Li6CuCl8 (Fm-3m)
functional: PBE
density of states within about 0.4 eV of the Fermi level: 0.199 states/eV per atom
spin polarisation near the Fermi level: -73.03 %
largest spin moment on one atom: 0.527 μB

TiPt$_2$Pd (P4mm, tetragonal)
functional: PBE
remark: doubtful
density of states within about 0.2 eV of the Fermi level: 1.018 states/eV per atom

rock-salt magnesium oxide
functional: PBE
hole mass (harmonic mean over directions): 0.853 m_e

CsCl-type MnRh
functional: PBE
net moment: 2.02 μB per atom

antifluorite lithium telluride, at 6 GPa
functional: PBEsol
volume: 19.0 Å³ per atom
observed: Li2Te (Fm-3m) at ambient pressure: volume 22.93 Å³/atom (diffraction)

LaYAl$_2$O$_6$ (I$\bar{4}$2m, tetragonal), -3.6% [100] uniaxial strain
functional: PET-MAD-S 1.6 (machine-learned potential)
volume: 10.3 Å³ per atom

ordered InSe$_{0.5}$S$_{0.5}$ (P$\bar{6}$m2, hexagonal)
functional: LDA
remark: doubtful: the gap is so narrow that the bands may be inverted
hole mass (harmonic mean over directions): 0.105 m_e

NiPt (P$\bar{6}$m2, hexagonal)
functional: PBEsol
volume: 13.1 Å³ per atom